Calculations on Ta₂W₃C₂N₃ in Amm2 with DFT (PBEsol) yield a volume of 10.4 Å³/atom.
Calculations on Ta₈Ru₃Mg in P4/mmm with r²SCAN+SOC yield a volume of 17.0 Å³/atom.
Calculations on Hf₃Ta₃Si₄ in Amm2 (uniaxial [100] strain of +2%) with PET-OMAD-S (machine-learned potential) yield a volume of 16.6 Å³/atom.
With MACE-MPA-0+D3(BJ) (machine-learned potential), we obtain for Cd4AsSe2I in Aem2 a shear modulus (Hill average) of 9.20 GPa, a Young's modulus (Hill average) of 25.54 GPa, a highest zone-centre vibration of the computed cell of 233.4 cm⁻¹, an energy relative to the I-42m order of -4.860 meV/atom, a Poisson's ratio (Hill average) of 0.388 and a longitudinal speed of sound in a polycrystal of 3.054 km/s.
Experimentally, unstrained BaZrN2 (P4/nmm) has a = 4.161, c = 8.392 Å (powder, diffraction). With HSE06 hybrid DFT, we obtain for BaZrN₂ in P4/nmm (uniaxial [001] strain of +3%) a lattice constant a of 4.118 Å, a lattice constant c of 8.656 Å, a density of 5.805 g/cm³, a mean distance to the nearest neighbour of 2.265 Å, a shortest distance from N to its first shell of neighbours of 2.001 Å and a longest distance from N to its first shell of neighbours of 2.196 Å.
With DFT (PBEsol), we obtain for MgCoPt₂B in P4/mmm (fixed MgCoNi₂B cell) a shear modulus (Hill average) of 144.3 GPa, a Young's modulus (Hill average) of 387.4 GPa, an elastic constant C11 of 881.7 GPa, an elastic constant C12 of 299.6 GPa, an elastic constant C13 of 228.6 GPa and an elastic constant C33 of 533.1 GPa.
Calculations on Rh₅RuAl₆ in Cmmm with r2SCAN meta-GGA yield an elastic Debye temperature of 555.0 K.
With r2SCAN meta-GGA, we obtain for V₂Au in C2/m (+1% (100) biaxial strain) a longest distance from V to its first shell of neighbours of 3.203 Å and a strain normal to the (100) plane of -1.069 %.
Calculations on Ag₃PSe₄ in Pmn2₁ (-1.5% (001) biaxial strain) with HSE06 hybrid DFT (remark: doubtful: this method may have relaxed the cell to another structure than the given one) yield a computed smallest direct gap of 1.361 eV, an energy relative to the unstrained cell of 2.359 meV/atom and a mean in-plane stress, positive in tension of -0.961 GPa.
Calculations on MgCd₅S₅Se in P3m1 with rSCAN yield a computed band gap of 1.32 eV.
Calculations on PtSi₂ in C2/m with r2SCAN meta-GGA yield a density of states within about 0.2 eV of the Fermi level of 0.183 states/eV per atom.
Calculations on Na₂HCl in P4/mmm with DFT-LDA yield a hole mass (harmonic mean over directions) of 1.134 m_e, a shear modulus (Hill average) of 18.29 GPa, a Young's modulus (Hill average) of 45.24 GPa, an elastic constant C11 of 53.50 GPa and an elastic constant C12 of 22.40 GPa.
Calculations on NiCo₂HfO₆ in R3 (+0.8% (0001) biaxial strain) with DFT (PBEsol) yield a largest spin moment on one atom of 1.444 μB, an energy relative to the unstrained cell of 1.162 meV/atom and a mean in-plane stress, positive in tension of 2.423 GPa.
As measured, unstrained UAsTe (P4/nmm) has a volume of 25.36 Å³/atom (diffraction). With HISS, we obtain for UAsTe in P4/nmm (+3% (001) biaxial strain) (remark: doubtful: the run may have ended in a false, metastable or unconverged electronic or spin state) a volume of 26.4 Å³/atom.
With DFT (PBEsol), we obtain for calcium-ferrite-type CaGa₂O₄ in Pnma an electron effective mass of 0.29 m_e.
Calculations on CsNaTlBi in R3m with PET-OMat-S (machine-learned potential) yield an elastic constant C44 of 5.18 GPa, a Poisson's ratio (Hill average) of 0.279, a longitudinal speed of sound in a polycrystal of 1.826 km/s, a transverse speed of sound in a polycrystal of 1.012 km/s and an elastic Debye temperature of 94.99 K.